First-principles data

| Compound | Symmetry | System | experiment | Theory | Remark | Result |
|---|---|---|---|---|---|---|
| chalcopyrite zinc tin arsenide | I-42d | - | volume 25.04 Å³/atom (diffraction) | PBE0 | - | atomic volume 25.4 Å3/atom |
| Rh2TiSn | I4/mmm | - | - | r2SCANh | - | atomic volume 15.4 Å3/atom |
| Mn3O4 | I41/amd | - | bulk modulus 137.4 GPa | r2SCAN, under hydrostatic pressure | - | bulk elastic modulus 138 GPa |
| hexagonal phosphorus pentoxide | R3c | - | volume 14.59 Å³/atom (diffraction) | DFT (PBE) | - | atomic volume 19.4 Å3/atom |
| indium(III) telluride | Imm2 | - | In2Te3 (F-43m): formation enthalpy -45.8 kcal/mol, or -0.397 eV/atom (298 K) | MACE-MPA-0 (a learned potential that was trained on PBE), at its own relaxed structure and not DFT's | - | formation energy -0.34 eV/atom |
| EuBiW2O9 | Pnma | at the r²SCAN equilibrium geometry | - | B3LYP | - | calculated Eg 2.89 eV |
| TlTaS3 | Pnma | - | volume 22.97 Å³/atom (diffraction) | B3LYP | - | atomic volume 26.3 Å3/atom |
| perovskite barium zirconium sulfide | - | - | - | B3LYP | of the electrons alone, at long wavelengths | refraction index 2.71; linear birefringence 0.0180 |
| BaSm2Ti4O12 | Pm | - | - | RPBE | - | atomic volume 13.1 Å3/atom |
| rubidium hexafluorozirconate | P-3m1 | - | - | B3LYP | - | calculated Eg 9.31 eV |
| bcc lithium | - | - | a = 3.508 Å (293 K) | optB86b-vdW | - | lattice constant a 3.442 Å |
| Mn2Mo3O8 | P6_3mc | - | - | AM05 | - | net spin moment 0.00 μB/atom |
| cobalt titanate | R-3 | - | ordered moment 3.08 μB (for Co, at 1.5 K, by neutron diffraction, on a powder) | revPBE | - | spin moment of cobalt 2.45 Bohr magnetons |
| CsOs2O6 | Fd-3m | - | - | PBE+D3 | - | spin moment of osmium 0.00 Bohr magnetons |
| mohite (dicopper tin trisulfide) | - | - | - | BEEF-vdW | without LO-TO splitting | ω_max(Γ) 327 cm-1 |
| AlB2-type yttrium diboride | P6/mmm | - | - | B3LYP | - | formation energy -0.58 eV/atom |
| α-zirconium tungstate | - | - | C44 27.4 GPa (alpha, cubic, 300 K, resonant ultrasound) | optB88-vdW | - | elastic tensor component C33 145 GPa; elastic tensor component C44 25.0 GPa; elastic tensor component C66 25.0 GPa |
| alpha-quartz GeO2 | P3121 | - | a = 4.989, c = 5.653 Å (single crystal, 295 K, single-crystal X-ray diffraction) | DFT (PBE) | - | lattice constant a 5.094 Å; unit-cell parameter c 5.768 Å |
| barium manganese arsenide | I4/mmm | - | ordered moment 3.9 μB (ThCr2Si2 type, for Mn) | vdW-DF3-opt2 | - | spin moment of manganese 3.22 Bohr magnetons |
| Mn2Al3Si3O11(OH)3 | P21/m | - | - | r2SCAN0 | - | bulk elastic modulus 151 GPa |
| wurtzite cadmium selenide | - | - | bulk modulus 53 GPa (wurtzite) | DFT (PBE) | - | bulk elastic modulus 45 GPa |
| double perovskite Ba2EuSbO6 | - | - | - | B3LYP | - | calculated Eg 3.50 eV |
| zircon-type holmium orthovanadate | - | - | band gap 3.79 eV (optical absorption) | r2SCANh | 4f levels left out | calculated lowest direct bandgap 4.25 eV |
| hcp gadolinium | P6_3/mmc | - | a = 3.629, c = 5.76 Å | vdW-DF2 | - | lattice constant a 3.697 Å; unit-cell parameter c 5.901 Å |